DFT results

compound	space group	observed	functional	result
monoclinic ordered In0.5Ga0.5S	P2/m, monoclinic	-	HSE06	computed minimum direct band gap 2.76 eV
monoclinic Ga3PTe3	Pc, monoclinic	-	HSE06	computed minimum direct band gap 0.58 eV
VO	P63/mmc	-	r2SCAN+U	computed minimum direct band gap 2.54 eV
monoclinic ordered SnTe0.75Se0.25	Pm, monoclinic	-	HSE06	computed minimum direct band gap 1.07 eV
AgAlSe2	P212121	AgAlSe2 (I-42d): band gap = 2.55 eV	r2SCAN	computed minimum direct band gap 1.97 eV
monoclinic SiSe (silicon monoselenide)	C2/m, monoclinic	-	r2SCANh	computed minimum direct band gap 0.71 eV; ρ 3.23 g/cc; energy relative to competing phases 96 meV/atom
orthorhombic Na4CdP2	Pmn21, orthorhombic	-	HSE06	computed minimum direct band gap 0.66 eV
BiRh2AsTe2	P21	-	HSE06	computed minimum direct band gap 0.84 eV